Calculated properties

SeOF2 (P2_1/m) | r2SCAN+rVV10 | volume: 15 Å³ per atom [measured: SeOF2 (Pca21): volume = 16.44 Å³/atom (diffraction)]
BeZn2SeTe2 (P3m1) | TM | volume: 24 Å³ per atom
BeTe (P42/mnm), at 2 GPa | HSE06 hybrid DFT | volume: 23 Å³ per atom
fergusonite YNbO4 | PET-MAD-S 1.6 (machine-learned potential) | volume: 12 Å³ per atom [measured: volume = 12.36 Å³/atom (diffraction)]
CdAl4Sb4S (R3m) | HISS | volume: 28 Å³ per atom
MgAuZn2 (P4/mmm) | r2SCAN meta-GGA | volume: 16 Å³ per atom
SrLa2Al2 (Cmmm) | GGA-PBEsol | volume: 33 Å³ per atom
V2CAs2 (C2/m) | r2SCAN+D3(BJ) | volume: 15 Å³ per atom
KNaTeBr2Cl4 (C2) | PET-OMAD-S (machine-learned potential) | volume: 33 Å³ per atom
RbLiZnF6 (P312), +0.75% uniaxial strain along [0001] | DFT-LDA | volume: 14 Å³ per atom
TiVC2 (P6_3/mmc) | MACE-MPA-0 (machine-learned potential) | volume: 9 Å³ per atom
ordered Hg0.75Zn0.25S (Amm2), at 2 GPa | Stillinger-Weber (force field) | volume: 23 Å³ per atom